DFT results

SrBi2O4 (C2/m) by r2SCAN+D3(BJ) → lattice constant a 19.27 Å, lattice constant b 4.329 Å, lattice constant c 6.036 Å, density 7.529 g/cm³, mean distance to the nearest neighbour 2.126 Å, β of the conventional cell 93.91 ° [experimental value: a = 19.301, b = 4.356, c = 6.105 Å (X-ray powder diffraction, on the paper's own axes), density = 7.392 g/cm³ (from XRD lattice parameters)]
Ga$_{2}$NSb (#26) by r²SCAN → lattice constant a 3.694 Å, lattice constant b 6.617 Å, lattice constant c 6.127 Å, density 6.103 g/cm³, mean distance to the nearest neighbour 2.162 Å, shortest distance from N to its first shell of neighbours 1.980 Å